First-principles data

| Formula | Space group | Method | Remark | Volume per atom [Å³ per atom] | measured |
|---|---|---|---|---|---|
| antifluorite Na<sub>2</sub>Se | No. 225 | r²SCAN+D3 | - | 25.3 | volume = 26.31 Å³/atom (diffraction) |
| manganocolumbite (MnNb<sub>2</sub>O<sub>6</sub>) | - | revPBE+D3 | D3 may have made this false | 11.7 | volume = 11.73 Å³/atom (diffraction) |
| scheelite-type KIO<sub>4</sub> | - | RPBE | - | 21.2 | volume = 17.49 Å³/atom (diffraction) |
| Ba3Bi2TeO9 | P-3c1 | rev-vdW-DF2 | - | 16.6 | volume = 16.41 Å³/atom (diffraction) |
| ZnAs2 | P21/c | r²SCAN+D4 | - | 22.9 | volume = 23.29 Å³/atom (diffraction) |
| KAl3(SO4)2(OH)6 | R-3m | MS2 | - | 9.4 | volume = 9.42 Å³/atom (diffraction) |
| Tl2BiP2S7 | C2/c | r²SCAN+D3 | D3 may have made this false | 25.6 | volume = 25.30 Å³/atom (175 K, diffraction) |
| C15 LaPt<sub>2</sub> | No. 227 | B3LYP | - | 20.9 | volume = 19.63 Å³/atom (diffraction) |
| tetragonal K<sub>3</sub>NaSn<sub>3</sub>Se<sub>8</sub> | No. 125 | BLYP | - | 35.6 | - |
| CsTa3O6(SeO3)2 | P-3m1 | PBE0 | - | 16.0 | volume = 15.47 Å³/atom (293 K, diffraction) |
| zinc-blende BeS | - | BLYP | - | 15.0 | - |
| sigma-phase Ta<sub>2</sub>Al | - | DFT (r2SCAN) | - | 17.0 | - |
| hexagonal Th<sub>7</sub>Rh<sub>3</sub> | No. 186 | DFT (r2SCAN) | - | 27.3 | volume = 27.40 Å³/atom (diffraction) |
| cubic LaTi<sub>2</sub>Al<sub>20</sub> | No. 227 | revPBE+D3 | - | 16.4 | volume = 17.52 Å³/atom (298 K, diffraction) |
| weissbergite (TlSbS<sub>2</sub>) | - | RPBE | - | 39.0 | volume = 26.66 Å³/atom (diffraction) |
| defect chalcopyrite ZnGa2Se4 | I-4 | BEEF-vdW | - | 25.5 | - |